Calculated properties

Q: What does r²SCAN+rVV10 give for K2CaAs2 (space group Immm)?
A: The formation energy is -0.70 eV/atom.

Task: estimate the r2SCAN result for Ni4BeB4 (space group C2/c).
Answer: computed band gap 0.00 eV

Task: estimate the r²SCAN+rVV10 result for Tl2ZnI4 (space group I-42m).
Answer: net magnetic moment 0.00 μB/atom

Task: estimate the r2SCAN result for CaAuSb (space group P63mc).
Answer: volume 25.1 Å³/atom
In experiments on CaAuSb (P63/mmc), the volume is 23.85 Å³/atom (diffraction).

Task: estimate the r²SCANh result for PbHgP2Se6 (space group P21).
Answer: formation energy -0.31 eV/atom

Task: estimate the HSE06 result for SrBiO2Cl (space group Cmcm).
Answer: computed band gap 4.51 eV
Experimentally, it has a band gap of 3.5 eV (powder).

Q: What does r2SCAN give for 1T-LiTiS2?
A: The volume is 16.3 Å³/atom.
In experiments on LiTiS2 (P-3m1), the volume is 16.03 Å³/atom (diffraction).

Task: estimate the r2SCAN result for SrCaPd4 (space group F-43m).
Answer: volume 19.5 Å³/atom